DFT results

| Crystal | Symmetry | System | Method | Remark | Result | observed |
|---|---|---|---|---|---|---|
| NbCoSn | F4̄3m | -0.75% biaxial strain parallel to (001) | DFT (PBEsol) | doubtful | ε∞ (isotropic average) 23.89; polarization-averaged long-wavelength refractive index 4.888 | - |
| PbHgSeTe | P6₃mc | +0.8% biaxial strain parallel to (0001) | PBE+D3(BJ) | doubtful | ε∞ (isotropic average) 12.87; polarization-averaged long-wavelength refractive index 3.588 | - |
| ZrSiC₂ | R3m | uniaxially strained by +2.25% along [0001] | r2SCAN meta-GGA | doubtful | ε∞ (isotropic average) 12.69; polarization-averaged long-wavelength refractive index 3.562 | - |
| ZnTe | - | +1.5% biaxial strain in (110), no Poisson relaxation | DFT (PBEsol) | doubtful | ε∞ (isotropic average) 9.189 | unstrained ZnTe (F-43m): electronic permittivity = 7.28 |
| wurtzite CdS | P6₃mc | - | DFT (PBEsol) | doubtful | ε∞ (isotropic average) 6.300; polarization-averaged long-wavelength refractive index 2.510 | electronic permittivity = 5.24, refractive index = 2.529 (wurtzite) |
| MgCdZnO₃ | P3m1 | -2% biaxial strain parallel to (112̄0) | DFT (PBEsol) | doubtful | ε∞ (isotropic average) 4.989; polarization-averaged long-wavelength refractive index 2.234 | - |
| rutile GeO₂ | P4₂/mnm | initial symmetry Pnnm | DFT (PBE) | doubtful | ε∞ (isotropic average) 4.564; polarization-averaged long-wavelength refractive index 2.136 | electronic permittivity = 4.4 (along c), refractive index = 2.016 (crystalline, 6-coordinated Ge, at 589 nm, mean over crystal directions if anisotropic) |
| TiSiC₂ | P3m1 | -1% biaxial strain parallel to (0001) | DFT-LDA | doubtful | ε∞ (isotropic average) 13.20; polarization-averaged long-wavelength refractive index 3.633 | - |
| tetragonal YOCl | P4/nmm | - | DFT-LDA | - | ε∞ (isotropic average) 4.447; polarization-averaged long-wavelength refractive index 2.109; Δn (ne − no) -0.061 | - |
| spinel CdIn₂S₄ | - | - | DFT (PBEsol) | doubtful | ε∞ (isotropic average) 7.334; polarization-averaged long-wavelength refractive index 2.708 | electronic permittivity = 6.5, refractive index = 2.55 |
| ZnSe | P4/nmm | +3% biaxial strain in (001), no Poisson relaxation | PBE+D3(BJ) | doubtful | ε∞ (isotropic average) 7.389 | unstrained ZnSe (phase not stated): electronic permittivity = 5.9 (optical dielectric constant) |
| Rh2O3(II)-type In₂O₃ | - | - | DFT (PBE) | doubtful | ε∞ (isotropic average) 5.746; polarization-averaged long-wavelength refractive index 2.397 | In2O3 (Ia-3): electronic permittivity = 3.95, refractive index = 1.95 (at 1250 nm) |
| ordered Hf₀.₅Zr₀.₅S₂ | P3̄m1 | at 4 GPa | PBE+D3(BJ) | doubtful | ε∞ (isotropic average) 11.27 | - |
| Zr3Si3N8 | P-6 | - | r2SCAN meta-GGA | - | ε∞ (isotropic average) 5.515; polarization-averaged long-wavelength refractive index 2.348; Δn (ne − no) 0.074 | - |
| cubic perovskite YAlO₃ | - | - | DFT (PBE) | - | ε∞ (isotropic average) 4.658 | YAlO3 (orthorhombic distorted perovskite (Pbnm), Pnma): electronic permittivity = 3.7 (single crystal, along c, 300 K, spectroscopic ellipsometry) |
| ScAlN2 | P4/mmm | +2% biaxial strain in the (110) plane, other dimensions held | DFT-LDA | doubtful | ε∞ (isotropic average) 9.723 | - |
| Sn4Se5S3 | Cm | +3% uniaxial strain along [001] | PBE+D3(BJ) | doubtful | ε∞ (isotropic average) 9.942; polarization-averaged long-wavelength refractive index 3.153 | - |
| ordered Sc₀.₅In₀.₅N | P3m1 | - | DFT-LDA | - | ε∞ (isotropic average) 6.893 | - |
| Au₄NBr | P4̄3m | - | DFT (PBEsol) | doubtful | ε∞ (isotropic average) 9.200; polarization-averaged long-wavelength refractive index 3.033 | - |
| NbSe2Br2 | C2/m | +2.4% biaxial strain in the (001) plane | PBE+D3(BJ) | doubtful | ε∞ (isotropic average) 7.230; polarization-averaged long-wavelength refractive index 2.689 | - |
| SnO₂ | P4₂/nmc | - | DFT (PBEsol) | doubtful | ε∞ (isotropic average) 5.679; polarization-averaged long-wavelength refractive index 2.383 | SnO2 (P42/mnm): refractive index = 2 (mean index); SnO2 (rutile, P42/mnm): electronic permittivity = 3.9 |
| spinel MgRh₂O₄ | - | - | DFT (PBE) | doubtful | ε∞ (isotropic average) 7.091; polarization-averaged long-wavelength refractive index 2.663 | - |
| rutile TiO2 | P42/mnm | +4.5% shear strain between [001] and [100] | DFT (PBEsol) | - | ε∞ (isotropic average) 7.984; polarization-averaged long-wavelength refractive index 2.826 | unstrained TiO2 (rutile, P42/mnm): electronic permittivity = 7.37 (weighted mean over directions), refractive index = 2.616 (at 589 nm, lower of two principal indices) |
| CsPbCl₃ | R3m | - | DFT (PBE) | doubtful | ε∞ (isotropic average) 4.050; polarization-averaged long-wavelength refractive index 2.012 | - |
| Ga₆PN₅ | P31m | +1.5% biaxial strain parallel to (0001) | DFT (PBEsol) | doubtful | ε∞ (isotropic average) 7.238 | - |
| PbCd₂SeTe₂ | Cm | - | DFT (PBEsol) | doubtful | ε∞ (isotropic average) 9.619; polarization-averaged long-wavelength refractive index 3.101 | - |
| Cd₃F₂Br₄ | I4/mmm | +0.8% biaxial strain parallel to (001) | DFT (PBEsol) | - | ε∞ (isotropic average) 3.367 | - |
| CaPbTe2 | P4/mmm | +1.6% biaxial strain in the (001) plane | DFT (PBE) | doubtful | ε∞ (isotropic average) 15.09 | - |
| Ba₂ScTaO₆ | P4/mmm | +1% biaxial strain parallel to (110) | DFT (PBE) | doubtful | ε∞ (isotropic average) 5.059; polarization-averaged long-wavelength refractive index 2.249 | - |
| PbAg₂O₂ | I4₁/amd | - | DFT (PBEsol) | doubtful | ε∞ (isotropic average) 9.699; polarization-averaged long-wavelength refractive index 3.114 | - |
| ordered Hf₀.₇₅Ti₀.₂₅O₂ | I4̄2m | - | r2SCAN meta-GGA | - | ε∞ (isotropic average) 5.037; polarization-averaged long-wavelength refractive index 2.244; Δn (ne − no) -0.121 | - |
| WMoSe2Te2 | P3m1 | +2.25% biaxial strain in the (0001) plane, other dimensions held | PBE+D3(BJ) | doubtful | ε∞ (isotropic average) 15.70; polarization-averaged long-wavelength refractive index 3.962 | - |